C15 TaCo2 (Fd-3m): theory against experiment

Volume. Calculations give 12.16 Å³/atom with AM05, 13 Å³/atom with HSE06+D3, 12.43 Å³/atom with rev-vdW-DF2, 12.86 Å³/atom with revPBE, 12.59 Å³/atom with optB88-vdW, 12.67 Å³/atom with PBE, 12.75 Å³/atom with MACE-MPA-0 (a learned potential that was trained on PBE), at its own relaxed structure and not DFT's, 13.6 Å³/atom with HSE06, 13.6 Å³/atom with PBE0, 12.21 Å³/atom with PBEsol, 13.11 Å³/atom with HSEsol, 12.84 Å³/atom with r²SCAN, 11.88 Å³/atom with LDA and 12.69 Å³/atom with r2SCAN-L. Measurements give 12.59 Å³/atom (diffraction).

Lattice constant a. Calculations give 6.643 Å with PBEsol, 6.721 Å with PBE, 6.643 Å with revPBE+D3, 6.681 Å with rev-vdW-DF2, 6.733 Å with r2SCAN+rVV10, 6.748 Å with BEEF-vdW, 6.806 Å with BLYP, 6.71 Å with optB88-vdW, 6.677 Å with optB86b-vdW, 6.774 Å with r2SCANh, 6.582 Å with LDA, 6.754 Å with r²SCAN, 6.861 Å with vdW-DF2 and 6.771 Å with RPBE. In the lab it is 6.72 Å (MgCu2 type (C15)) and 6.71 Å (diffraction).